Simulation summary

Compound  Space group  System  experimental value  Method  Remark  Result
Co4H  No. 72  -  -  DFT (r2SCAN)  -  volume 9.2 A^3/atom
TlW6Br9Cl4  No. 44  -  -  hybrid DFT (HSE06)  -  computed direct band gap 3.00 eV
Sr2Re6S11  No. 167  -  -  DFT (r2SCAN)  -  net magnetic moment μ 0.00 μ_B/atom
MgFeP  No. 189  -  -  DFT (r2SCAN)  -  maximum atomic magnetic moment μ_max 2.51 Bohr magnetons; magnetization 0.00 T; energy by which FM order is favored over the best competing order -53 meV per magnetic atom
Mn3WO6  R3  -  -  DFT (PBE)  -  ρ_calc 6.43 g/cm³; formation energy ΔE_cp relative to the most competing phases 59 meV/atom; cohesive energy per atom 5.57 eV per atom
NaMnGa2As  No. 129  -  -  DFT (r2SCAN)  -  E_form -0.37 eV per atom
NaPS3  No. 9  wavelength: 1550  -  crystal optics for second-harmonic generation (r2SCAN's bands, shifted to HSE06's gap)  -  birefringent walk-off at the best phase-matching orientation for a 1550 nm pump 4.7 °; optical birefringence at 1550 nm 0.161; minimum phase-matchable second-harmonic wavelength λ_SH 376 nm
LiV2O5  No. 12  -  -  r2SCAN+U  -  E_form -2.29 eV per atom
GdFeSi  P4/nmm  -  -  DFT (PBEsol)  -  energy to promote an f electron to empty band states (Hubbard-I limit) 7.2 eV
Cs2AgF4  Cmce  bands: r2scan  -  DFT (r2SCAN)  -  bandwidth W of the frontier d band 0.43 eV; largest hopping integral in the frontier d bands 0.066 eV; dimensionality of the network of ions linked by large transfer integrals 1; spread in frontier d-orbital energies ε_d 0.00 eV
Y2CI2  No. 164  -  -  hybrid DFT (HSE06)  -  computed bandgap 1.15 eV
EuAlH5  P21  -  -  DFT (r2SCAN)  -  volume 9.9 A^3/atom
Tl2CuScBr6  No. 225  -  -  r2SCAN+rVV10  -  ρ_calc 5.80 g/cm³; cohesive energy per atom 3.39 eV per atom
Rb2BiAuO4  No. 2  -  -  DFT (r2SCAN)  -  volume 21.9 A^3/atom
KMn2Zn2As3  No. 115  -  -  DFT (r2SCAN)  -  volume 21.9 A^3/atom
Sc2ClF5  Cmmm  -  -  r2SCAN+rVV10  -  ρ_calc 2.24 g/cm³; formation energy ΔE_cp relative to the most competing phases 23 meV/atom; cohesive energy per atom 5.73 eV per atom
mercury telluride (HgTe)  No. 2  -  HgTe (F-43m): band gap 0.0 eV (300 K)  DFT (r2SCAN)  -  computed bandgap 0.96 eV
CuNbO3  No. 12  -  band gap 2.0 eV  hybrid DFT (HSE06)  -  computed bandgap 2.37 eV
tungsten tetraboride (WB4)  No. 194  -  -  DFT (PBE)  -  volume 8.3 A^3/atom
LiBe6H13  No. 14  -  -  DFT (r2SCAN)  -  volume 8.0 A^3/atom
MgCuGa  No. 63  -  -  DFT (r2SCAN)  -  E_form -0.21 eV per atom
Ta3Si5P  No. 5  -  -  DFT (r2SCAN)  -  net magnetic moment μ 0.00 μ_B/atom
niobium tetraiodide (NbI4)  No. 36  -  -  r2SCAN+rVV10  -  maximum spin polarization of the current over all directions 0.0 %; max. AM spin splitting 0.00 eV; mean altermagnetic spin-splitting energy ⟨ΔE⟩ 0.000 eV
CsPrPt2  No. 166  -  -  DFT (r2SCAN)  4f levels left out  computed bandgap 0.40 eV